Simulation summary

When Co5 Cu1 (space group P3̄m1) (-0.8% biaxial strain in the (0001) plane) is calculated with DFT-PBE, the DOS near EF (about ±0.2 eV) is 1.048 states/eV per atom, the spin polarization around the Fermi energy is -69.77 %, the largest local magnetic moment (spin contribution) is 1.648 Bohr magnetons, the E(ε) − E(0) is 1.939 meV atom⁻¹ and the average in-plane stress (tensile positive) is -3.620 GPa.
We ran DFT-PBE on LiFePO₄ (lithium iron phosphate) (space group Fdd2) (spins alternating (001) planes) and found that its calculated energy band gap is 0.22 eV.
When RuVNi2Si8 (space group P4/mmm) is calculated with BLYP, the DOS near EF (about ±0.4 eV) is 0.440 states/eV per atom, the spin polarization around the Fermi energy is 19.91 % and the largest local magnetic moment (spin contribution) is 1.219 Bohr magnetons.
When Ba7 Ca1 O24 Zr8 (space group Pm3̄m) is calculated with DFT-PBE (remark: doubtful), the directional harmonic mean hole mass ⟨1/mh*⟩⁻¹ is 1.246 mₑ.
We ran DFT-PBEsol on Al1 In1 O3 (space group Imma) and found that its lowest optical-branch frequency at the BZ center (negative for an imaginary mode) is 15.74 1/cm, its average ε∞ is 4.456 and its static refractive index n(0) averaged over directions is 2.111.
When Ca1 Ni2 O4 (space group I4₁/a) is calculated with DFT-PBE, the largest local magnetic moment (spin contribution) is 0.707 Bohr magnetons.
When Al1 In1 N3 Y1 (space group Imm2) (at 16 GPa) is calculated with DFT (r2SCAN), the calculated direct gap Eg,dir is 2.296 eV.
We ran DFT-PBEsol on In1 Nb1 Ni2 (space group P4/mmm) and found that its ΔEf is -0.16 eV per atom.
We ran DFT-PBE on Al1 Ba2 Se6 Ta1 (space group P4/mmm) (at 2 GPa) and found that its dilatation ΔV/V is -3.264 %.
We ran PBE+D3(BJ) on Cu1 O6 Sn5 (space group P4mm) (at 4 GPa) and found that its V/N is 15.4 A^3/atom.
When ordered Hf₀.₅Zr₀.₅O₂ (space group P4̄m2) (-3% biaxial strain in the (001) plane, other dimensions held) is calculated with DFT-PBEsol (remark: without LO-TO splitting), the highest phonon wavenumber at q = 0 (without LO–TO splitting) is 719 1/cm.
We ran DFT-PBEsol on wurtzite cadmium sulfide and found that its G_VRH is 17.18 GPa, its Young's modulus (Voigt–Reuss–Hill average) is 47.12 GPa, its elastic stiffness constant C11 is 85.49 GPa, its elastic stiffness constant C12 is 52.58 GPa and its elastic stiffness constant C13 is 44.85 GPa. When it is measured, the shear modulus is 15 GPa (hexagonal, polycrystal, 293 K), the Young's modulus is 42 GPa, the C11 is 88.4 GPa (greenockite, single crystal), the C12 is 58.1 GPa (hexagonal, single crystal, constant electric field) and the C13 is 51 GPa.
When cubic Laves phase ScFe₂ is calculated with vdW-DF-C09, the magnetization M is 0.84 μB per atom. As measured, ScFe2 (P63/mmc) has a saturation moment per atom of 0.7733 μB (powder, 4 K, magnetometry).
When WC (tungsten carbide) (space group P6₃mc) is calculated with PET-MAD-S 1.6 (machine-learned potential), the V/N is 12.5 A^3/atom. In experiments on WC (P-6m2), the volume is 10.32 Å³/atom (diffraction).
When GeSc2Te4 (space group R3m) is calculated with rVV10, the ΔEf is -0.84 eV per atom.
We ran DFT-PBE on cubic perovskite BaMoO₃ (at 10 GPa) and found that its DOS near EF (about ±0.2 eV) is 0.365 states/eV per atom.
When ZrSe₃ (zirconium triselenide) (space group P2₁/m) (-1% uniaxial strain along [010]) is calculated with r²SCAN+D3(BJ), the longest Se–neighbour distance in the first coordination sphere is 2.885 Å and the average Poisson strain is 0.223 %.
When ordered CdSe₀.₅Te₀.₅ (space group P3m1) is calculated with PET-OMat-S (machine-learned potential), the elastic stiffness constant C44 is 11.87 GPa, the Poisson's ratio νH in the Hill approximation is 0.341, the longitudinal sound velocity vl (polycrystalline) is 3.242 km s⁻¹, the polycrystalline shear wave velocity is 1.591 km s⁻¹ and the Debye temperature from elastic wave velocities is 165.8 K.
When ordered InAs₀.₅P₀.₅ (space group P4̄m2) is calculated with PET-OMAD-S (machine-learned potential), the V/N is 26.8 A^3/atom.
We ran PET-OMAD-S+D3(BJ) (machine-learned potential) on Ag3 Au1 I4 (space group P3m1) and found that its elastic stiffness constant C44 is 11.70 GPa.
We ran rigid-ion Morse (force field) on Ba3 O9 Sn2 Zr1 (space group P3̄m1) and found that its elastic stiffness constant C44 is 96.71 GPa.
When Ni2MnIn (space group Pm-3m) is calculated with SevenNet-0 (machine-learned potential), the ΔEf is -0.09 eV per atom. In the lab, Ni2MnIn (Fm-3m) shows a formation enthalpy of -98 kJ/mol (give or take 0.021, by direct reaction calorimetry).
When Li3Mg (space group Fm-3m) is calculated with DFT (LDA), the elastic stiffness constant C44 is 16.40 GPa and the Poisson's ratio νH in the Hill approximation is 0.348.
We ran DFT (r2SCAN) on Ba1 Hf2 O6 Sr1 (space group P4/mmm) and found that its V/N is 14.1 A^3/atom.